First-principles data

Q: What does v2-sregTM give for the (001) face of NbIr2 [#141] (slab thickness = 12.0 Å)?
A: The work function is 4.95 eV.

Task: estimate the DFT-r2SCAN result for the (100) face of Sr4Sb2N [#139] (slab thickness = 10.0 Å).
Answer: work function 3.62 eV

Task: estimate the DFT-HSE06 result for the (100) face of In2TeS4 [#87] (slab thickness = 3.6 Å) (remark: doubtful: the run may have ended in a false, metastable or unconverged electronic or spin state).
Answer: work function 6.66 eV

Q: What does DFT (LDA) give for the (10-10) face of V2W [#194] (slab thickness = 12.7 Å)?
A: The work function is 4.68 eV.

Task: estimate the DFT-r2SCAN result for a film with its surfaces parallel to the (110) planes of RuPtNi2Al2 (~8 Å thick, outermost Al replaced by Ag) (remark: doubtful).
Answer: work function 4.85 eV

Q: What does DFT-PBEsol give for the (11-20) face of potassium hexafluoroplatinate(V) [#148] (slab thickness = 7.4 Å)?
A: The work function is 8.28 eV.

Task: estimate the DFT-HSE06 result for the (001) face of NbRhNi2 [#59] (slab thickness = 9.2 Å).
Answer: work function 4.64 eV

Q: What does EV93 give for the (311) face of Fe3Ge [#221] (slab thickness = 6.5 Å)?
A: The work function is 3.86 eV.

Q: What does r2SCAN+rVV10 give for the (110) face of Mn3Co [#225] (slab thickness = 6.0 Å)?
A: The work function is 4.34 eV.

Q: What does DFT-HSE06 give for the (001) face of Mg2YPd [#63] (slab thickness = 16.5 Å)?
A: The work function is 3.27 eV.

Q: What does DFT-PBEsol give for the (110) face of MgFeIr2 [#225] (slab thickness = 8.5 Å)?
A: The work function is 4.61 eV.

Q: What does DFT-PBEsol give for the (100) face of ScAu3 [#59] (slab thickness = 9.6 Å)?
A: The work function is 4.54 eV.

Q: What does HSEsol give for the (100) surface of Ag7Al [I4/mmm] (6.1 Å film)?
A: The work function is 4.29 eV.

Q: What does DFT-r2SCAN give for the (100) face of YPd2Ga [#62] (slab thickness = 3.6 Å)?
A: The work function is 4.17 eV.

Q: What does DFT-HSE06 give for the (001) face of Ti2MoGe6 [#21] (slab thickness = 6.7 Å)?
A: The work function is 4.12 eV.

Task: estimate the DFT-r2SCAN result for the (100) face of Zr2Rh2Au [#127] (slab thickness = 11.0 Å) (remark: doubtful: the cells may differ in a second way, such as a distortion that only some of them made, so their differences needn't come from the stated change).
Answer: work function 3.67 eV

Q: What does DFT-r2SCAN give for the (110) face of AuAgSb [#216] (slab thickness = 13.6 Å)?
A: The work function is 4.79 eV.

Q: What does DFT-PBEsol give for the (10-10) face of TaNiGa [#189] (slab thickness = 16.3 Å)?
A: The work function is 4.34 eV.

Q: What does DFT-HSE06 give for the (110) face of platinum [#139] (slab thickness = 16.6 Å)?
A: The work function is 5.69 eV.
As measured, Pt (Fm-3m) has a work function of 5.4 eV ((110) face).

Task: estimate the DFT-r2SCAN result for the (100) face of In3BiSe [#11] (slab thickness = 6.5 Å).
Answer: work function 4.24 eV

Task: estimate the HISS result for the (100) surface of ZrMn2B2 [I4/mmm] (10.1 Å film) (remark: doubtful).
Answer: work function 4.14 eV

Q: What does DFT-r2SCAN give for the (001) face of Mg2PdSn2 [#141] (slab thickness = 4.9 Å) (remark: doubtful)?
A: The work function is 3.96 eV.

Q: What does DFT-HSE06 give for the (110) face of Fe5Pt2PdNi2 [#47] (slab thickness = 4.3 Å)?
A: The work function is 4.60 eV.

Q: What does DFT-HSE06 give for the (10-10) face of Ru3PtGa4 [#166] (slab thickness = 3.7 Å)?
A: The work function is 4.50 eV.

Task: estimate the DFT-PBEsol result for the (010) face of Y2IrSi2 [#12] (slab thickness = 6.3 Å).
Answer: work function 3.81 eV

Task: estimate the DFT-HSE06 result for the (110) surface of Zr2Co2Sn [Cmmm] (14.9 Å film).
Answer: work function 3.47 eV

Q: What does HISS give for the (010) surface of Ru2AgCu3 [Amm2] (5.0 Å film)?
A: The work function is 4.56 eV.

Task: estimate the DFT-HSE06 result for the (110) face of CrMnIrSi [#216] (slab thickness = 4.1 Å).
Answer: work function 4.29 eV

Q: What does SOGGA give for the (11-20) face of CoNiCu3 [#160] (slab thickness = 5.0 Å)?
A: The work function is 4.45 eV.

Task: estimate the DFT-PBEsol result for a film with its surfaces parallel to the (110) planes of BaSr2Zn (~8 Å thick, indexed on the ordered crystal's axes, outermost Ba replaced by La).
Answer: work function 2.75 eV

Q: What does DFT-PBEsol give for the (100) face of BaAgSn [#129] (slab thickness = 4.9 Å)?
A: The work function is 2.82 eV.

Task: estimate the rVV10 result for a two-dimensional structure of BiTeSe4 [#10] (4 layers thick).
Answer: work function 5.85 eV